Simulation summary

CsTl2FeCl5 in #140
functional: HSE06
largest absolute integrated magnetization in any Fe atomic sphere: 3.49 μ_B

C10H8O8Zn in #15
functional: r²SCAN+rVV10
mh* along b: 0.93 mₑ
c-axis hole effective mass: 3.8 mₑ
hole effective mass along a*: 14 mₑ

hexagonal CaH2
functional: r²SCAN with spin–orbit coupling
SOC-induced valence-band spin splitting: 0.00 meV
spin-splitting coefficient αVB: 0.00 eV Å
SOC-induced conduction-band spin splitting: 0.00 meV
k-linear conduction-band spin-splitting coefficient: 0.00 eV Å

YAuAl4Si2 in #166
functional: r2SCAN
compression modulus: 95 GPa

Sc6TiS8 in #225
functional: r2SCAN
relative change in magnetic moment per unit volumetric strain, (dM/M)/(dV/V): 0.33
K: 95.0 GPa

EuBe13 in #226
functional: r2SCAN
remark: metallic, and in good metals electrons carry most of the heat
electronic thermal conductivity at room temperature from the Wiedemann–Franz law (PBEsol): 41 W m⁻¹ K⁻¹
K/μ: 0.82
longitudinal wave velocity: 9.08 km s⁻¹
transverse wave speed cT: 6.19 km s⁻¹
average speed of sound: 6.75 km s⁻¹
Debye temp.: 941 K
κ_min: 2.6 W m⁻¹ K⁻¹
measured: Debye temperature = 835 K (roughly, from the low-temperature heat capacity, on a single crystal)

BaPd2Ge in Cmcm
functional: r2SCAN
electric field gradient Vzz at Ba: -12.6 ×10²¹ V/m²
ηQ(Ba): 0.71
magnitude of e²qQ/h at the Ba site: 71.6 MHz
highest ν_NQR(Ba): 38.7 MHz
electric field gradient Vzz at Pd: 10.8 ×10²¹ V/m²
ηQ(Pd): 0.26

C8H20I4N2O2Pb in #15
functional: r²SCAN+rVV10
Bader partial charge averaged over N sites: -1.10 e
Bader partial charge averaged over H sites: 0.14 e
Bader partial charge averaged over Pb sites: 1.01 e
Bader partial charge averaged over C sites: 0.38 e
Bader partial charge averaged over O sites: -1.12 e
Bader partial charge averaged over I sites: -0.62 e

TbRuB2 in #62
functional: r2SCAN
B–B nearest-neighbor distance: 1.76 Å
first-neighbor distance r(Ru–B): 2.23 Å
first-neighbor distance r(Tb–B): 2.64 Å

Ba2Ag3Al in Fmmm
functional: r2SCAN
cell volume per atom: 30.3 Å³ per atom

Rb4HBr2Cl in #10
functional: r²SCAN+rVV10
E(VB) − E(VB−1): 1.59 eV

IrCuGa2 in #67, 193Ir Mössbauer parameters
functional: r2SCAN
Ir IS vs. Ir metal: -1.05 mm/s

defect chalcopyrite ZnGa2S4 in I-4
functional: r2SCAN
K: 51.2 GPa

ScIr2Ga7 in #139
functional: r2SCAN
unscreened free-electron (Drude) plasma energy: 5.33 eV
minimum unscreened plasma energy over polarizations: 4.78 eV
lowest plasmon excitation energy: 15.07 eV
LSPR quality factor −ε′/ε″ (λ = 633 nm): 0.11
percentage of solar radiation absorbed by an opaque slab: 37 %
light transmittance τv of a 10 nm layer: 27 %

SnNbMoO6 in #102
functional: r²SCAN+U shifted to the HSE06 gap
refractive index at 589 nm (E ⊥ c): 2.48
refractive index for 589 nm light polarised parallel to the c-axis: 2.64

Y7Fe4C9 in #12
functional: r2SCAN
net magnetization: 0.00 μB/atom